Computed values

## SiO$_2$ (silicon(IV) oxide) (space group C2/c), uniaxial strain ∥ [001]: +3%
revPBE+D3(BJ) results
remark: doubtful
directional harmonic mean hole mass ⟨1/m$_h$*⟩⁻¹: 1.786 m_e

## SnO$_2$ (tin(IV) oxide), isolated sheet, uniaxially strained in-plane by +2%, normal to a shortest lattice vector
DFT (PBEsol) results
remark: doubtful
directional harmonic mean hole mass ⟨1/m$_h$*⟩⁻¹: 3.574 m_e

## vacancy-ordered double perovskite Rb2SnBr6 (space group Fm-3m), -0.75% biaxial strain in the (001) plane
GLLB-SC results
remark: doubtful
directional harmonic mean hole mass ⟨1/m$_h$*⟩⁻¹: 1.273 m_e

## ordered ScIn$_{0.5}$Ga$_{0.5}$S$_3$ (space group Cm), biaxially strained by +2% in the (001) plane
r²SCAN+rVV10 results
directional harmonic mean hole mass ⟨1/m$_h$*⟩⁻¹: 0.815 m_e

## CdSiCS (space group P3m1)
PW91 results
directional harmonic mean hole mass ⟨1/m$_h$*⟩⁻¹: 0.467 m_e

## 2H-tungsten(IV) sulfide (space group P6$_3$/mmc), biaxially strained by +3% in the (0001) plane
rVV10 results
directional harmonic mean hole mass ⟨1/m$_h$*⟩⁻¹: 0.589 m_e
elastic strain energy: 26.93 meV/atom
average of the two in-plane principal stresses (tension taken as positive): 7.378 GPa
experimental value: WS2 (single-layer 2H, P63/mmc): hole mass = 0.45 m_e (monolayer, doped, 85 K, ARPES)

## InGa3TeSe3 (space group P3m1)
r²SCAN+rVV10 results
directional harmonic mean hole mass ⟨1/m$_h$*⟩⁻¹: 0.243 m_e
arithmetic mean of the Voigt and Reuss shear moduli: 17.74 GPa
E$_{Hill}$: 44.24 GPa
elastic tensor component C$_{11}$: 86.60 GPa
elastic tensor component C$_{12}$: 24.03 GPa

## ordered In$_{0.5}$Al$_{0.5}$Se$_{0.5}$Te$_{0.5}$ (space group P3m1), biaxially strained by -0.8% in the (0001) plane
rev-vdW-DF2 results
directional harmonic mean hole mass ⟨1/m$_h$*⟩⁻¹: 0.298 m_e
elastic strain energy: 0.993 meV/atom
average of the two in-plane principal stresses (tension taken as positive): -0.641 GPa

## SnSi3O8 (space group P3m1)
DFT (PBEsol) results
directional harmonic mean hole mass ⟨1/m$_h$*⟩⁻¹: 2.165 m_e

## InAlSe$_3$ (space group Cm)
optB88-vdW results
remark: doubtful
directional harmonic mean hole mass ⟨1/m$_h$*⟩⁻¹: 0.577 m_e

## BaNCTeCl (space group P2$_1$/m), biaxially strained by -1.2% in the (100) plane
PW91 results
remark: doubtful
directional harmonic mean hole mass ⟨1/m$_h$*⟩⁻¹: 1.682 m_e

## RbCuTiN$_2$ (space group P-4m2), uniaxial strain ∥ [100]: +3%
DFT (PBEsol) results
directional harmonic mean hole mass ⟨1/m$_h$*⟩⁻¹: 1.145 m_e
elastic strain energy: 6.561 meV/atom
applied uniaxial stress (σ > 0 for tension): 4.355 GPa